Computed values

Ge1 Mg1 O6 Te1 (P-31c) / HSE06 hybrid DFT / calculated smallest direct gap 4.84 eV
Mo1 N4 Sc3 (I-43m) / HSE06 hybrid DFT / calculated smallest direct gap 1.57 eV
Ge1 K1 N1 O1 (Pca2_1) / HSE06 hybrid DFT / calculated smallest direct gap 4.44 eV
Ag1 Cr3 O8 (C2/m) / HSE06 hybrid DFT / calculated smallest direct gap 2.31 eV / calculated electronic band gap Eg with SOC included 2.29 eV
Nb2 O13 Se4 (Pc) / HSE06 hybrid DFT / calculated smallest direct gap 3.71 eV / calculated electronic band gap Eg with SOC included 3.68 eV
ZnAu2F8 (P21/c) / HSE06 hybrid DFT / calculated smallest direct gap 3.99 eV
IrS2 (Pnma) / HSE06 hybrid DFT / calculated smallest direct gap 1.18 eV; vs observed: optical gap 0.9 eV (orthorhombic, polycrystal, p-type)
Cs1 F4 O1 V1 (Pnma) / r2SCAN meta-GGA / calculated smallest direct gap 3.72 eV
Ca4 Nb2 O9 (P2_1/c) / HSE06 hybrid DFT / calculated smallest direct gap 5.07 eV / calculated electronic band gap Eg with SOC included 5.03 eV / volumetric mass density 4.25 g/cm^3 / decomposition energy (negative if stable) -37 meV/atom
Ba1 Ge7 N10 (Pc) / HSE06 hybrid DFT / calculated smallest direct gap 3.94 eV / calculated electronic band gap Eg with SOC included 3.85 eV / volumetric mass density 5.21 g/cm^3 / decomposition energy (negative if stable) 30 meV/atom
Be1 Ge2 N4 Zn1 (Pc) / HSE06 hybrid DFT / calculated smallest direct gap 4.04 eV / volumetric mass density 5.60 g/cm^3 / decomposition energy (negative if stable) 26 meV/atom
Cs1 Ga1 P1 (Immm) / r2SCANh / calculated smallest direct gap 1.22 eV / volumetric mass density 3.91 g/cm^3 / decomposition energy (negative if stable) 40 meV/atom
As3 Li1 O12 Zr2 (R-3c) / HSE06 hybrid DFT / calculated smallest direct gap 5.87 eV
Ba2 Ga6 O11 (Pnnm) / HSE06 hybrid DFT / calculated smallest direct gap 4.61 eV / calculated electronic band gap Eg with SOC included 4.54 eV
Cs1 H3 Sr1 (Pm-3m) / HSE06 hybrid DFT / calculated smallest direct gap 3.85 eV / calculated electronic band gap Eg with SOC included 3.85 eV
In1 S6 Sm3 (Cmc2_1) / HSE06 hybrid DFT (remark: 4f levels left out) / calculated smallest direct gap 3.07 eV / calculated electronic band gap Eg with SOC included 2.99 eV
Cu1 Ga2 Li1 Te4 (I-4) / HSE06 hybrid DFT / calculated smallest direct gap 1.81 eV / volumetric mass density 5.22 g/cm^3 / decomposition energy (negative if stable) 6 meV/atom
Mg3 Se4 Zn1 (P-43m) / HSE06 hybrid DFT / calculated smallest direct gap 3.20 eV / calculated electronic band gap Eg with SOC included 3.07 eV
S (P3_221) / r2SCAN+rVV10 / calculated smallest direct gap 2.30 eV
Ge1 Hf1 Te4 (Cmc2_1) / HSE06 hybrid DFT / calculated smallest direct gap 0.69 eV / calculated electronic band gap Eg with SOC included 0.49 eV; vs observed: band gap 0.6 eV (UV-vis-NIR absorption)
Ga2 Mg2 O9 Ti2 (P-3c1), spin-restricted / HSE06 hybrid DFT / calculated smallest direct gap 4.76 eV / volumetric mass density 4.72 g/cm^3
Ba2 Ga1 In1 O5 (Imma) / HSE06 hybrid DFT / calculated smallest direct gap 2.94 eV
Mg4 S1 Te3 (Pmm2) / HSE06 hybrid DFT / calculated smallest direct gap 2.73 eV
zinc-blende AlAs (F-43m) / HSE06 hybrid DFT / calculated smallest direct gap 2.87 eV; vs observed: smallest direct gap 3.13 eV
Cu3Co3Te2O12 (I213) / r2SCAN+U / calculated smallest direct gap 1.68 eV / calculated electronic band gap Eg with SOC included 1.66 eV
In2 Se1 Te1 (P-6m2) / HSE06 hybrid DFT / calculated smallest direct gap 0.76 eV / calculated electronic band gap Eg with SOC included 0.63 eV
F3 Ge1 (Fm-3m) / HSE06 hybrid DFT / calculated smallest direct gap 5.81 eV / calculated electronic band gap Eg with SOC included 5.15 eV
Ge1 Rb2 Se3 (C2/m) / HSE06 hybrid DFT / calculated smallest direct gap 2.57 eV
MgP2 (P43212) / HSE06 hybrid DFT / calculated smallest direct gap 2.23 eV
As4 Si1 Te7 (P-3m1) / HSE06 hybrid DFT / calculated smallest direct gap 0.38 eV / calculated electronic band gap Eg with SOC included 0.21 eV
Mg4 Se3 Te1 (R3m) / HSE06 hybrid DFT / calculated smallest direct gap 2.46 eV / calculated electronic band gap Eg with SOC included 2.16 eV
Cd4 S1 Se2 Te1 (I-42m) / HSE06 hybrid DFT / calculated smallest direct gap 1.56 eV